{"compound": "Ba2MgPd2", "space_group": "R-3m", "method": "r2SCAN+rVV10", "cell volume per atom [A^3/atom]": 35}
{"compound": "BiMnO(PO4)", "space_group": "P21/c", "method": "r2SCAN+U", "cell volume per atom [A^3/atom]": 13, "experiment": "volume 13.35 Å³/atom (diffraction)"}
{"compound": "LuCu2Si2", "space_group": "I4/mmm", "method": "DFT-r2SCAN", "cell volume per atom [A^3/atom]": 15}
{"compound": "KLiSnTe2", "space_group": "C2/m", "method": "r2SCAN+rVV10", "cell volume per atom [A^3/atom]": 33}
{"compound": "Ba2MgGa", "space_group": "R3m, rhombohedral", "method": "r2SCAN+rVV10", "cell volume per atom [A^3/atom]": 43}
{"compound": "BaSrO (75.4% Ba)", "space_group": "Fm-3m, cubic", "system": "disordered solid solution", "method": "DFT-r2SCAN", "cell volume per atom [A^3/atom]": 20}
{"compound": "Mo2Ni9Zn", "space_group": "P4/mmm", "method": "DFT-r2SCAN", "cell volume per atom [A^3/atom]": 11}
{"compound": "(V0.125Fe0.875)2O3", "space_group": "R-3c, rhombohedral", "system": "disordered solid solution", "method": "r2SCAN+U", "cell volume per atom [A^3/atom]": 10}
{"compound": "Hf(Si0.75Ge0.25)2", "space_group": "Cmcm, orthorhombic", "system": "disordered solid solution", "method": "DFT-r2SCAN", "cell volume per atom [A^3/atom]": 17}
{"compound": "Ba5SrO6", "space_group": "C2/m, monoclinic", "method": "DFT-r2SCAN", "cell volume per atom [A^3/atom]": 21}
{"compound": "HoRu2SiC", "space_group": "Cmcm, orthorhombic", "method": "DFT-r2SCAN", "cell volume per atom [A^3/atom]": 15}
{"compound": "NiAs-type MgTe", "space_group": "P63/mmc, hexagonal", "method": "r2SCAN+rVV10", "cell volume per atom [A^3/atom]": 26, "experiment": "MgTe (P63mc): volume 33.00 Å³/atom (diffraction)"}
{"compound": "B0.733Ni0.267As", "space_group": "F-43m, cubic", "system": "disordered solid solution", "method": "DFT-r2SCAN", "cell volume per atom [A^3/atom]": 15}
{"compound": "Nb5Pd4P4", "space_group": "I4/m", "method": "DFT-r2SCAN", "cell volume per atom [A^3/atom]": 15, "experiment": "volume 14.86 Å³/atom (295 K, diffraction)"}
{"compound": "Ba8ZrTi7O24", "space_group": "I4mm, tetragonal", "method": "DFT-r2SCAN", "cell volume per atom [A^3/atom]": 13}
{"compound": "Nb0.5Tb0.5B2", "space_group": "P6/mmm, hexagonal", "system": "disordered solid solution", "method": "DFT-r2SCAN", "cell volume per atom [A^3/atom]": 11}
{"compound": "MnTc2O8", "space_group": "C2/m, monoclinic", "method": "r2SCAN+rVV10", "cell volume per atom [A^3/atom]": 14}
{"compound": "CaCo", "space_group": "R-3m, rhombohedral", "method": "r2SCAN+rVV10", "cell volume per atom [A^3/atom]": 25}
{"compound": "HfSiGe", "space_group": "Cmcm, orthorhombic", "system": "disordered solid solution", "method": "DFT-r2SCAN", "cell volume per atom [A^3/atom]": 17}
{"compound": "Cu2Zn0.75Co0.25GeS4", "space_group": "I-42m, tetragonal", "system": "disordered solid solution", "method": "DFT-r2SCAN", "cell volume per atom [A^3/atom]": 18}
{"compound": "V0.75Sn0.25O2", "space_group": "Pmma, orthorhombic", "system": "disordered solid solution", "method": "r2SCAN+U", "remark": "The cell didn't keep the structure that is given, since the atoms of one kind of site moved 0.18 Å together, so its values are those of a distorted form", "cell volume per atom [A^3/atom]": 10}
{"compound": "AlSbP (63.6% P)", "space_group": "F-43m, cubic", "system": "disordered solid solution", "method": "r2SCAN+rVV10", "cell volume per atom [A^3/atom]": 23}
{"compound": "Gd3AlO6", "space_group": "Cmc21, orthorhombic", "method": "DFT-r2SCAN", "cell volume per atom [A^3/atom]": 14}
{"compound": "CaEuI4", "space_group": "P2/m, monoclinic", "method": "r2SCAN+rVV10", "cell volume per atom [A^3/atom]": 42}